Simulation summary

We ran rVV10 on CCl3F3Sn (space group C2/m) and found that its average volume per atom is 22.9 Å³/atom.

When HfTa7 (space group P4/mmm) is calculated with MACE-MPA-0 (machine-learned potential), the Hill-averaged shear modulus GH is 27.19 GPa, the modulus of elasticity (Hill average) is 77.53 GPa, the elastic modulus C11 is 224.8 GPa, the elastic modulus C12 is 152.3 GPa, the elastic modulus C13 is 158.6 GPa and the elastic modulus C33 is 186.7 GPa.

When C8H10 (space group Pbca) (-4.5% biaxial strain in the (100) plane) is calculated with PET-OMat-S+D3(BJ) (machine-learned potential) (remark: doubtful: it relaxed to a cell whose proportions differ from the given one's by over 8%), the average volume per atom is 9.3 Å³/atom. Measurements on unstrained C8H10 (Pbca) find a volume of 9.77 Å³/atom (150 K, diffraction).

We ran PET-OMat-S (machine-learned potential) on Ga2Au2HfMg2 (space group R-3m) and found that its elastic modulus C44 is 43.44 GPa, its isotropic Poisson ratio (VRH) is 0.287, its polycrystalline longitudinal elastic wave velocity vl is 3.870 km/s, its transverse acoustic velocity vT in polycrystalline form is 2.114 km/s and its Debye characteristic temperature from elastic data is 263.1 K.